First-principles data

[B3LYP] BiSbSe2Te (space group R3m), +2.4% biaxial strain in (0001), no Poisson relaxation: calculated smallest direct gap = 1.064 eV; vs observed: unstrained BiSbSe2Te (tetradymite solid solution, R-3m): band gap = 0.3 eV (77 K, scanning tunneling spectroscopy)
[DFT-PBE] carbon (space group Fd-3m) (remark: without LO-TO splitting): highest zone-center phonon frequency = 1291 cm-1; vs observed: highest zone-centre phonon = 1332 cm⁻¹ (diamond, single crystal, T2g, Raman)
[PBE+D3(BJ)] B2AsSb (space group R3m): formation energy = 0.2 eV/atom
[DFT-PBE] ZrSi2 (space group I4/mmm): formation energy = -0.4 eV/atom; vs observed: ZrSi2 (Cmcm): formation enthalpy = -158.99 kJ/mol
[DFT-PBEsol] scandium oxysulphide (space group I4/mmm): lowest optical phonon at the zone centre (negative if imaginary) = -68.17 cm⁻¹
[MACE-MPA-0+D3(BJ) (machine-learned potential)] KScZr2O6 (space group P4/mmm) (remark: without LO-TO splitting): highest zone-center phonon frequency = 842 cm-1
[DFT-PBEsol] NaLaScNbO6 (space group C2/m), [100] axis strained uniaxially by +1% (remark: doubtful): hole mass (harmonic mean over directions) = 2.747 m_e
[DFT-PBE] GeSnO3 (space group Amm2), under 7.5 GPa pressure (remark: without LO-TO splitting): highest zone-center phonon frequency = 740 cm-1
[DFT (LDA)] SnSi5 (space group I-4m2): calculated smallest direct gap = 0.311 eV
[DFT-PBEsol] NaMo6Se8 (space group R-3), +1.2% biaxial strain in the (0001) plane: density of states within about 0.4 eV of the Fermi level = 0.558 states/eV per atom, energy relative to the unstrained cell = 1.397 meV/atom, mean in-plane stress, positive in tension = 1.010 GPa
[DFT-r2SCAN] SnGeSi2O8 (space group Pm), [001] axis strained uniaxially by +1.6%: hole mass (harmonic mean over directions) = 1.457 m_e, energy relative to the unstrained cell = 1.684 meV/atom, uniaxial stress, positive in tension = 3.932 GPa
[PET-OMat-S+D3(BJ) (machine-learned potential)] ordered W0.5Mo0.5Se2 (space group P-6m2), +1.5% biaxial strain in (0001), no Poisson relaxation: lowest optical phonon at the zone centre (negative if imaginary) = 22.05 cm⁻¹
[DFT-PBEsol] NiO8Cl2, 2D slab, +1% equibiaxial in-plane strain: ionization energy = 7.7 eV
[DFT-PBEsol] Na2PdC2 (space group P-3m1), (0001) plane strained biaxially by +1%: lattice constant a = 4.503 Å, lattice constant c = 5.206 Å, density = 3.204 g/cm³, mean distance to the nearest neighbour = 1.962 Å, shortest distance from Pd to its first shell of neighbours = 1.968 Å, longest distance from Pd to its first shell of neighbours = 1.968 Å; vs observed: unstrained Na2PdC2 (P-3m1): a = 4.464 Å (powder diffraction)
[DFT-PBEsol] Y2InN3 (space group P-3m1), at 10 GPa: lattice constant a = 3.361 Å, lattice constant c = 7.964 Å, density = 7.131 g/cm³, mean distance to the nearest neighbour = 2.342 Å, shortest distance from In to its first shell of neighbours = 2.331 Å, longest distance from In to its first shell of neighbours = 2.331 Å
[DFT-PBE] Mo3Fe3AlGe (space group Pm), (010) plane strained biaxially by +1.6%: longest distance from Fe to its first shell of neighbours = 2.910 Å, strain normal to the (010) plane = -1.090 %
[PET-OMat-S (machine-learned potential)] Sc2GaP3 (space group P-6m2): formation energy = -0.8 eV/atom
[PBE+D3(BJ)] ordered W0.25Mo0.75Te2 (space group Pm), [010] axis strained uniaxially by +0.5%: longest distance from Mo to its first shell of neighbours = 2.879 Å, mean transverse strain = -0.170 %
[BLYP] Zr2Co2In (space group P4/mbm): volume = 18 Å³/atom
[DFT-r2SCAN] Zr5C2N3 (space group C2/m), [100] axis strained uniaxially by +1.5%: density of states within about 0.2 eV of the Fermi level = 0.270 states/eV per atom, energy relative to the unstrained cell = 3.535 meV/atom, uniaxial stress, positive in tension = 6.134 GPa
[PBE+D3(BJ)] CdHgZnTe3 (space group P3m1): volume = 33 Å³/atom
[DFT-r2SCAN] In4Al2N4AsP (space group Cm), +3% uniaxial strain along [010], other dimensions held: mean distance to the nearest neighbour = 2.103 Å, shortest distance from As to its first shell of neighbours = 2.385 Å, longest distance from As to its first shell of neighbours = 2.592 Å
[DFT-PBE] FeCoB2 (space group Imma): net magnetic moment = 0.3 μB/atom
[DFT-PBEsol] CuAu-ordered GaP0.5As0.5: volume = 22 Å³/atom